DFT results

LDA run on CuLaP2 (space group I-4m2) finished: volume = 18.3 Å³ per atom
LDA run on SnCeO4 (space group P4/mmm), 1/1 superlattice finished: volume = 11.9 Å³ per atom
GGA-PBEsol run on Ba2InAsO6 (space group Fm-3m) finished: volume = 13.0 Å³ per atom
GGA-PBEsol run on Ga4Pb3MgO10 (space group P1) finished: volume = 14.6 Å³ per atom
HISS run on AlGaSe3 (space group Cc) finished: volume = 27.8 Å³ per atom
r²SCAN run on MgSc2Se4 (magnesium scandium selenide) (space group I-42m) finished: volume = 29.5 Å³ per atom
rVV10 run on InClBr2 (space group P1) finished: volume = 30.2 Å³ per atom
PET-OMat-S (machine-learned potential) run on Mo2Ta (space group Cmme) finished: volume = 16.6 Å³ per atom
r²SCAN run on VTa2C2Si (space group I4mm) finished: volume = 13.2 Å³ per atom
GGA-PBEsol run on ordered Mg0.5Zn0.5O (space group P-3m1), pressurized to 10 GPa finished: volume = 9.1 Å³ per atom
MACE-MPA-0 (machine-learned potential) run on Nb2B (space group R3m) finished: volume = 14.5 Å³ per atom
MACE-MPA-0+D3(BJ) (machine-learned potential) run on LiO (space group P42/mnm) finished: volume = 9.8 Å³ per atom [observed: LiO (P63/mmc): volume = 8.47 Å³/atom (diffraction)]
GGA-PBEsol run on scheelite calcium tungsten oxide, uniaxial [001] strain of -2% finished: volume = 12.6 Å³ per atom [observed: unstrained CaWO4 (I41/a): volume = 13.03 Å³/atom (diffraction)]
PET-OMAD-S (machine-learned potential) run on MgCd2SeTe2 (space group Imm2) finished: volume = 31.6 Å³ per atom
r²SCAN run on BiAuS2 (space group R-3m) finished: volume = 28.6 Å³ per atom
r²SCAN run on CuIn3As2Se2 (space group P-4m2) finished: volume = 26.6 Å³ per atom